First-principles data

Compound; Symmetry; System; experiment; Theory; Remark; Result
trigonal silver indium selenide; P3m1; -; "AgInSe2 (chalcopyrite, I-42d): Debye temperature 138 K (single crystal); AgInSe2 (tetragonal chalcopyrite, I-42d): longitudinal speed of sound 3.296 km/s (ceramic, ultrasonic resonance interference), transverse speed of sound 1.515 km/s (ceramic, ultrasonic resonance interference)"; DFT-PBEsol; -; "polycrystalline longitudinal sound velocity 3.337 km s⁻¹; transverse acoustic velocity vT in polycrystalline form 1.318 km s⁻¹; θD from elastic constants 147.2 K"
orthorhombic Ag₅Cr; Cmmm; -; -; AM05; -; net magnetic moment μ 0.7 μB/atom
cubic thorium dioxide; Fm3̄m; at 12 GPa; ThO2 (Fm-3m) at ambient pressure: band gap 5.5 eV (approximate); DD-RSH-CAM; -; calculated energy gap 7.3 eV
KCd2InSe4; I-42m; -; -; PBEsol+D3(BJ); doubtful: it includes the strain energy of another functional's geometry; formation enthalpy -0.6 eV per atom
rhombohedral Al₂MgSe₄; R3̄m; -; -; PET-MAD-S 1.6+D3(BJ) (machine-learned potential); -; "mean κ_lat (T = 300 K) 11.39 W/m·K; lattice thermal conductivity perpendicular to the c axis at room temperature 16.22 W/m·K; phonon thermal conductivity along the c-axis at room temperature 1.738 W/m·K; average κL at room temperature (isotopically pure) 12.18 W/m·K"
tetragonal AlGa₂P₂Sb; I4̄m2; -; -; DFT (r2SCAN); -; cell volume per atom 23 Å³ per atom
orthorhombic manganese telluride; Cmc2₁; +2.4% [100] uniaxial strain, lateral dimensions fixed; -; optB88-vdW+U; -; net magnetic moment μ 0.0 μB/atom
cesium silver indium chloride double perovskite; -; -; volume 28.68 Å³/atom (213 K, diffraction); DFT-PBEsol; -; cell volume per atom 28 Å³ per atom
trigonal CaSrNI; P3̄m1; -; -; rev-vdW-DF2; -; formation enthalpy -1.4 eV per atom
tetragonal GeSi₃; P4̄m2; +0.8% uniaxial strain parallel to [100]; -; DFT (LDA); -; "strain energy Es 0.604 meV/atom; uniaxial stress (tension positive) 1.219 GPa"
LiCd2GaS4; I-42m; +3% biaxial strain in the (001) plane; -; DFT (r2SCAN); -; cell volume per atom 23 Å³ per atom
monoclinic InBrI₂; Cm; -; -; DFT (LDA); without LO-TO splitting; top zone-centre optical mode 245 cm^-1
orthorhombic lead dioxide; Pnma; -; PbO2 (β, P42/mnm): optical gap 1.7 eV; hybrid DFT (HSE06); doubtful; calculated energy gap 0.6 eV
tetragonal AlRh₂Ta; I4/mmm; -; -; DFT-PBEsol; without LO-TO splitting; top zone-centre optical mode 314 cm^-1
rhombohedral Sc₃N₂; R3̄m; -; -; hybrid DFT (HSE06); without LO-TO splitting; top zone-centre optical mode 538 cm^-1
Y4InGa3Se2; Pm; -; -; MS1; -; density of states N(E) averaged over approximately EF ± 0.4 eV 0.232 states/eV per atom
orthorhombic CdCaO₂; Pnma; -; -; DFT (LDA); doubtful: the cell is unstable against strain in DFT; "arithmetic mean of the Voigt and Reuss shear moduli 54.00 GPa; modulus of elasticity (Hill average) 142.5 GPa; ν_VRH 0.320; polycrystalline longitudinal sound velocity 5.861 km s⁻¹; transverse acoustic velocity vT in polycrystalline form 3.018 km s⁻¹; θD from elastic constants 428.8 K"
rhombohedral TaCuO₃; R3̄c; -; -; DFT-PBEsol; -; lowest Γ-point phonon frequency excluding acoustic modes (imaginary reported as negative) -37.65 cm^-1
In5PSb4; R3m; +3% biaxial strain in the (0001) plane; -; BLYP; -; cell volume per atom 39 Å³ per atom
orthorhombic Be₂PN₃; Cmc2₁; -; -; DFT (r2SCAN); -; CBM effective mass 0.56 m_0
tetragonal Sn₂ZrSc₃; P4̄m2; -; -; PET-MAD-S 1.6 (machine-learned potential); -; cell volume per atom 24 Å³ per atom
monoclinic GaIn₃N₂SbAs; Cm; -; -; SevenNet-0 (machine-learned potential); doubtful: it relaxed to a cell whose proportions differ from the given one's by over 8%; formation enthalpy 0.1 eV per atom
H2HgF4; C2/m; -; -; PBE0; -; calculated minimum direct band gap 5.531 eV
SrPtPb3; I4mm; at 5 GPa; -; BEEF-vdW; -; density of states N(E) averaged over approximately EF ± 0.2 eV 0.361 states/eV per atom